{"formula": "Heusler Co2TiSi", "xc": "HSE06", "Co spin moment [μB]": 1.41, "Ti spin moment [μB]": 0.39}
{"formula": "hexagonal Sc3In", "sg": "P63/mmc", "xc": "r²SCAN", "c [angstrom]": 5.217, "experiment": "a = 6.42, c = 5.18 Å (X-ray diffraction)"}
{"formula": "wakefieldite (YVO4)", "xc": "vdW-DF-cx", "calculated E_gap [eV]": 2.92, "experiment": "band gap = 3.5 eV"}
{"formula": "cadmoindite (CdIn2S4)", "xc": "HSE06", "enthalpy of formation [eV/atom]": -0.73}
{"formula": "rock-salt BaO", "sg": "Fm-3m", "xc": "HSE06+D3", "static εr": 47.4, "experiment": "static permittivity = 32.8"}
{"formula": "Gd1 H2 N1 O5", "sg": "P21, monoclinic", "xc": "vdW-DF2", "enthalpy of formation [eV/atom]": -1.56}
{"formula": "Na3Si17", "sg": "Fd-3m", "xc": "r²SCAN", "longitudinal acoustic velocity (vL) [km/s]": 8.10, "S-wave velocity VS [km/s]": 4.70, "Debye temperature [K]": 573, "experiment": "Debye temperature = 575 K (type-II clathrate, calorimetric, heat capacity)"}
{"formula": "cotunnite-type SnCl2", "sg": "Pnma, orthorhombic", "xc": "RPBE", "remark": "it relaxed far from the starting structure", "unit-cell parameter a [angstrom]": 10.609, "lattice parameter b [angstrom]": 4.283, "c [angstrom]": 10.981, "experiment": "a = 7.793, b = 4.43, c = 9.207 Å (diffraction, on the paper's own axes)"}
{"formula": "Fe12 O19 Pb1", "sg": "P63/mmc, hexagonal", "xc": "r²SCAN", "enthalpy of formation [eV/atom]": -1.64}
{"formula": "BaGd2CuO5", "sg": "Pnma", "xc": "r²SCAN+U", "Gd spin moment [μB]": 6.87, "Cu spin moment [μB]": 0.65}
{"formula": "Sr2(VO)3(SeO3)5", "sg": "Pnma", "xc": "RPBE", "remark": "it relaxed far from the starting structure", "average volume per atom [Å³/atom]": 16.6, "experiment": "volume = 14.57 Å³/atom (293 K, diffraction)"}
{"formula": "Pb2Nb2O3(SeO3)4", "sg": "C2/c", "xc": "BLYP", "average volume per atom [Å³/atom]": 17.4, "experiment": "volume = 15.45 Å³/atom (293 K, diffraction)"}
{"formula": "rhombohedral KIO3", "xc": "PBE0", "static εr": 9.2, "experiment": "KIO3 (P1): static permittivity = 10 (293 K, at 100 kHz)"}
{"formula": "pyrophanite (MnTiO3)", "sg": "R-3, rhombohedral", "xc": "HSEsol", "highest vibrational frequency at Γ including longitudinal-transverse optical splitting [cm-1]": 776}
{"formula": "CdCl2-type NiI2", "xc": "r²SCAN+U+rVV10", "remark": "in its own antiferromagnetic order", "magnetic moment per atom [Bohr magnetons per atom]": 0.00}
{"formula": "beta-GeS2", "sg": "P21/c", "xc": "BEEF-vdW", "enthalpy of formation [eV/atom]": -0.34, "experiment": "formation enthalpy = -125 kJ/mol (at 298 K, by fluorine bomb calorimetry)"}